Calculated properties

According to BEEF-vdW, HfPt₂Se₃Te₃ in No. 156 has a volume of 26.5 Å³ per atom.

At the PET-OMAD-S (machine-learned potential) level, Mg₃PbSe₄ in No. 121 shows a volume of 29.0 Å³ per atom.

At the MACE-MPA-0 (machine-learned potential) level, TiAl in No. 63 shows a volume of 16.2 Å³ per atom.

According to MS1, BaAl in No. 63 (remark: doubtful: it relaxed to a cell whose proportions differ from the given one's by over 8%) has a volume of 38.7 Å³ per atom.

According to hybrid DFT (HSE06), SrPtSn₂Si in No. 107 has a volume of 23.3 Å³ per atom.

In the lab, unstrained KTaO3 (Pm-3m) shows a volume of 12.69 Å³/atom (298 K, diffraction). At the SevenNet-l3i5 (machine-learned potential) level, KTaO₃ in No. 221 (-2.4% [001] uniaxial strain) shows a volume of 12.9 Å³ per atom.

At the r2SCAN+rVV10 level, VSiO₂ in No. 166 shows a volume of 9.6 Å³ per atom.

According to DFT-PBEsol, CdHg₂Zn₂Se₅ in No. 119 (-2% biaxial strain parallel to (001)) has a volume of 25.6 Å³ per atom.

As measured, unstrained AuCu (P4/mmm) has a volume of 14.39 Å³/atom (diffraction). At the EAM (force field) level, L10 AuCu in No. 123 (+2% [110] uniaxial strain) (remark: doubtful: it relaxed to a cell whose proportions differ from the given one's by over 8%) shows a volume of 14.4 Å³ per atom.

According to r2SCAN-L, Cs₂NaAsCl₆ in No. 225 has a volume of 28.5 Å³ per atom.

At the hybrid DFT (HSE06) level, SrCuZn₂Sn in No. 44 shows a volume of 21.6 Å³ per atom.

In experiments on unstrained InTaO4 (P2/c), the volume is 11.98 Å³/atom (diffraction). According to hybrid DFT (HSE06), wolframite InTaO₄ (-0.5% biaxial strain parallel to (001)) has a volume of 12.0 Å³ per atom.

According to N12, Mg2Cd4TeSSe4 in C2/m (-0.75% biaxial strain in the (001) plane) has a volume of 21.9 Å³ per atom.

At the r2SCAN+SOC level, Mo₃Rh₅ in No. 38 shows a volume of 14.2 Å³ per atom.

At the DFT (r2SCAN) level, PtCoO₂ in No. 166 (+2.4% biaxial strain parallel to (0001)) shows a volume of 10.6 Å³ per atom.

According to DFT (r2SCAN), CeAu2Cd in Fm-3m has a volume of 22.1 Å³ per atom.

According to DFT-PBEsol, ordered TaMo₀.₅W₁.₅ in No. 65 has a volume of 16.2 Å³ per atom.

At the TM level, InNiBi in F-43m shows a volume of 21.1 Å³ per atom.

According to OFR2, ordered Sn₀.₅Si₀.₅O₂ in No. 65 (+1% biaxial strain parallel to (010)) has a volume of 10.1 Å³ per atom.

At the r2SCAN+D3(BJ) level, GeIBr₂ in No. 12 (at a pressure of 8 GPa) shows a volume of 27.0 Å³ per atom.

According to AM05, Zr₂ZnN in No. 194 has a volume of 15.9 Å³ per atom.

According to DFT-PBEsol, Cd₃Mg₂STe₄ in No. 160 has a volume of 31.7 Å³ per atom.

According to TM, CuRh₂Pt in No. 119 has a volume of 13.5 Å³ per atom.

According to rVV10, TiW₂O₈ in No. 12 has a volume of 14.0 Å³ per atom.